Compound & Space group & Functional & Remark & Maximum zone-center phonon frequency (no LO-TO splitting) [1/cm] & experimental value \\
\hline
ZnCrO(PO4) & C2/c, monoclinic & r2SCAN+U & without LO-TO splitting & 1087 & - \\
C3H3N3O2 & P2_1/c, monoclinic & r2SCAN+rVV10 & without LO-TO splitting & 3278 & - \\
TiF4 (titanium(IV) fluoride) & Pnma, orthorhombic & r2SCAN+rVV10 & without LO-TO splitting & 836 & - \\
Mg4MnSe5 & I-4, tetragonal & r2SCAN+rVV10 & without LO-TO splitting & 298 & - \\
CH3CoNa3O7P2 & P2_1/m, monoclinic & r2SCAN+rVV10 & without LO-TO splitting & 3776 & - \\
CuV(PO4)2 & P21/m & r2SCAN & without LO-TO splitting & 1211 & - \\
ErFeO3 & Pnma & r2SCAN+U & without LO-TO splitting & 655 & highest zone-centre phonon 643 cm⁻¹ (single crystal, 295 K, Raman) \\
YBiWO6 & P-31c, trigonal & r2SCAN & has imaginary modes; without LO-TO splitting & 781 & - \\
In(TeO3)Cl & P21/c & r2SCAN+rVV10 & without LO-TO splitting & 751 & - \\
K2CuVSe4 & Fddd, orthorhombic & r2SCAN+rVV10 & without LO-TO splitting & 377 & - \\
Sc2SiS & R-3m, rhombohedral & r2SCAN & without LO-TO splitting & 376 & - \\
AgC2S2O6F6 (silver(II) trifluoromethanesulfonate) & P-1, triclinic & r2SCAN+rVV10 & without LO-TO splitting & 1266 & highest zone-centre phonon 1278 cm⁻¹ (Raman spectroscopy) \\
ordered Sr0.5Ca1.5Sn & Pmc2_1, orthorhombic & r2SCAN & without LO-TO splitting & 204 & - \\
Rh3VS4 & P-43m, cubic & r2SCAN & without LO-TO splitting & 435 & - \\
Mg6Sn2Si & Immm, orthorhombic & r2SCAN & without LO-TO splitting & 294 & - \\
Pr4Si3S12 & R3c, rhombohedral & r2SCAN & without LO-TO splitting & 558 & - \\
wurtz-stannite AgCd2GaSe4 & - & r2SCAN+rVV10 & without LO-TO splitting & 249 & - \\
ZnGa2O4 (zinc gallium oxide) & Imma, orthorhombic & r2SCAN & without LO-TO splitting & 722 & ZnGa2O4 (Fd-3m): highest zone-centre phonon 714 cm⁻¹ (Raman) \\
CsKCeF6 & P-31c, trigonal & r2SCAN & without LO-TO splitting & 501 & - \\
TlCl2 & I4_1/a, tetragonal & r2SCAN+rVV10 & without LO-TO splitting & 281 & - \\
CsBe4(BO3)3 & Pnma & r2SCAN & without LO-TO splitting & 1495 & - \\
PbSO3 (lead sulphite) & Pnma, orthorhombic & r2SCAN & without LO-TO splitting & 969 & highest zone-centre phonon 965 cm⁻¹ (powder, infrared absorption in Nujol mull) \\
Sr5W3O14 & Cc & r2SCAN & without LO-TO splitting & 954 & - \\
SrTm2O4 & Pnma & r2SCAN & without LO-TO splitting & 625 & - \\
K2Zn4Mn2Si4O15 & Imm2, orthorhombic & r2SCAN+U & without LO-TO splitting & 1060 & - \\
ZnBeS2 & Pmn21 & r2SCAN & without LO-TO splitting & 584 & - \\
HfTeSe4 & C2/m, monoclinic & r2SCAN+rVV10 & without LO-TO splitting & 228 & - \\
palmierite (lead potassium sulfate) & - & r2SCAN & without LO-TO splitting & 1142 & - \\
Li6Sr3Nb2O11 & Pmma, orthorhombic & r2SCAN & without LO-TO splitting & 787 & - \\
CaLu2O4 & Pnma, orthorhombic & r2SCAN & without LO-TO splitting & 663 & - \\
Ti4V2O9 & Cc, monoclinic & r2SCAN+U & without LO-TO splitting & 661 & - \\
BaRuO5 & R-3c, rhombohedral & r2SCAN & without LO-TO splitting & 838 & - \\